We ran HSE06 on Ba₇Mo₄O₁₉ (No. 12) and found that its calculated Eg is 3.62 eV. When Gd₂Mo₄O₁₅ (No. 2) is calculated with HSE06, on the structure from r2SCAN+U, of the electrons alone, at long wavelengths, the birefringence is 0.081 and the refractive index (RI) is 1.908. We ran Boltzmann equation in r2SCAN on Ga₂Si₂O₇ (No. 2) (temperature: 300) and found that its r²SCAN-calculated mean κph at room temperature is 14.1 W/mK, its lattice thermal conductivity along the least conductive direction at room temperature (BTE, r2SCAN) is 11.00 W/mK, its anisotropy factor κ_lat(max)/κ_lat(min) at room temperature from the BTE with the r2SCAN meta-GGA is 1.50, its mean relative phonon linewidth at room temperature (BTE, r2SCAN) is 1.50 % and its ratio of coherence conductivity κc to total lattice thermal conductivity κL at room temperature (BTE with the r2SCAN functional) is 2.00 %. When NaSbS₂ (No. 12) is calculated with HSE06+D3, the calculated Eg is 0.64 eV. Experiment gives NaSbS2 (C2/c) an optical gap of 1.73 eV (at room temperature, by diffuse reflectance, on a powder). When a (11-22)-oriented ScHf surface (No. 187) is calculated with r²SCAN, the γ_surf is 1.80 J/m². When the (10-1) surface of BiScSe3 (P21/m) is calculated with r2SCAN+rVV10, the γ_surf is 0.38 J/m². When ordered MgTe₀.₇₅S₀.₂₅ (No. 160) is calculated with r2SCAN+rVV10, the V/N is 30.4 Å³ per atom. We ran r²SCAN on Hf₃Si₂ (No. 127) and found that its lowest Drude plasma frequency in any crystal direction is 3.28 eV, its highest Drude plasma frequency along any direction is 4.05 eV, its unscreened plasma frequency along a is 3.28 eV, its ωp (E ∥ b) is 3.28 eV, its c-axis plasma frequency is 4.05 eV and its rms group velocity of electrons at the Fermi energy is 3.65 10⁵ m/s. When LiCoN (No. 62) is calculated with r²SCAN, the maximum local magnetic moment is 1.39 Bohr magnetons, the spontaneous magnetization is 0.00 T and the energy advantage of parallel spin alignment over the best alternative arrangement is -55 meV per magnetic atom. We ran Boltzmann equation in r2SCAN on post-perovskite MgSiO₃ and found that its ratio of coherence conductivity κc to total lattice thermal conductivity κL at room temperature (BTE with the r2SCAN functional) is 4.05 %, its anisotropy factor κ_lat(max)/κ_lat(min) at room temperature from the BTE with the r2SCAN meta-GGA is 2.56, its lattice thermal conductivity along the least conductive direction at room temperature (BTE, r2SCAN) is 9.96 W/mK, its mean relative phonon linewidth at room temperature (r2SCAN) is 1.7 % and its directionally averaged lattice thermal conductivity κL at room temperature from the r2SCAN phonon BTE is 17.10 W/mK. Experimentally, MgSiO3 (enstatite, Pbca) has a thermal conductivity of 4.47 W/(m K) (293 K). We ran r²SCAN on Mg₂Ge₂SbP₃ (No. 5) and found that its magnetization M is 0.00 μB per atom. When SrTeO₄ (No. 60) is calculated with Meep, on r2SCAN+rVV10 with the gap of HSE06, the zone efficiency of a planar lens at 532 nm is 16.5 %. When Y3GaS6 (Cmc21) is calculated with r2SCAN+rVV10, the crystal density is 3.88 g/cc, the energy above the convex hull of competing phases is -10 meV/atom and the energy of cohesion is 5.49 eV per atom. When a (411)-oriented Cu₄Au₅ surface (No. 139) is calculated with r²SCAN, the E_vac − EF is 4.92 eV. When ordered Ga₀.₂₅Al₀.₇₅N (No. 8) is calculated with DD-r2SCANH with spin-orbit coupling, the DD-r²SCANH Eg(min. direct) − Eg(fundamental) is 0.00 eV. We ran r²SCAN on Zr6Cu7Zn16 (Fm-3m) and found that its V/N is 14.9 Å³ per atom.